Computed values

With MACE-MPA-0 (machine-learned potential), we obtain for wurtzite BP (uniaxial strain ∥ [11$\bar{2}$0]: +1.5%) (remark: without LO-TO splitting) a highest phonon wavenumber at q = 0 (without LO–TO splitting) of 506 1/cm. In the lab, unstrained BP (zinc blende, F-43m) shows a highest zone-centre phonon of 794 cm⁻¹ (300 K, Raman scattering).

Calculations on a 2D slab of MoS$_{2}$ (+3% in-plane biaxial strain) with LDA (remark: without LO-TO splitting) yield a highest phonon wavenumber at q = 0 (without LO–TO splitting) of 463 1/cm.

Calculations on gamma-GaSe (ε$_{biax}$ = +0.75% in the (0001) plane) with PBE+D3(BJ) (remark: without LO-TO splitting) yield a highest phonon wavenumber at q = 0 (without LO–TO splitting) of 306 1/cm. When unstrained GaSe (γ, R3m) is measured, the highest zone-centre phonon is 307.4 cm⁻¹ (single crystal, 298 K, A1 mode, Raman scattering).

Calculations on SiGe in P$\bar{3}$m1 (ε$_{biax}$ = +3% in the (0001) plane) with GFN1-xTB (tight binding) (remark: without LO-TO splitting) yield a highest phonon wavenumber at q = 0 (without LO–TO splitting) of 378 1/cm. In experiments on Si0.5Ge0.5 (diamond-type random alloy, Fd-3m), the highest zone-centre phonon is 490 cm⁻¹ (film, 300 K, Raman scattering).

With PBE, we obtain for In$_{3}$AsSb$_{2}$ in Imm2 (uniaxial ε_[100] = +1.5%, ε$_{⊥}$ = 0) (remark: without LO-TO splitting) a highest phonon wavenumber at q = 0 (without LO–TO splitting) of 189 1/cm.

Calculations on SnCs$_{2}$I$_{6}$ in Fm$\bar{3}$m (uniaxial strain ∥ [111]: +1%) with WC (remark: without LO-TO splitting) yield a highest phonon wavenumber at q = 0 (without LO–TO splitting) of 164 1/cm.

With LDA, we obtain for HgPbTe$_{2}$ in P3m1 (remark: without LO-TO splitting) a highest phonon wavenumber at q = 0 (without LO–TO splitting) of 142 1/cm.

With PBE, we obtain for ScLiF$_{4}$ in R$\bar{3}$m (remark: without LO-TO splitting) a highest phonon wavenumber at q = 0 (without LO–TO splitting) of 478 1/cm.

With PET-OMat-S (machine-learned potential), we obtain for AlSc$_{2}$YN$_{4}$ in I4/mmm (remark: without LO-TO splitting) a highest phonon wavenumber at q = 0 (without LO–TO splitting) of 538 1/cm.

With PBEsol, we obtain for TiZrPb$_{2}$O$_{6}$ in Fm$\bar{3}$m (remark: without LO-TO splitting) a highest phonon wavenumber at q = 0 (without LO–TO splitting) of 820 1/cm.

Calculations on Cu3Au-type Cu$_{3}$Pt with r²SCAN (remark: without LO-TO splitting) yield a highest phonon wavenumber at q = 0 (without LO–TO splitting) of 232 1/cm.

Calculations on Al4P2AsSb in Pmm2 with GFN1-xTB (tight binding) (remark: without LO-TO splitting) yield a highest phonon wavenumber at q = 0 (without LO–TO splitting) of 409 1/cm.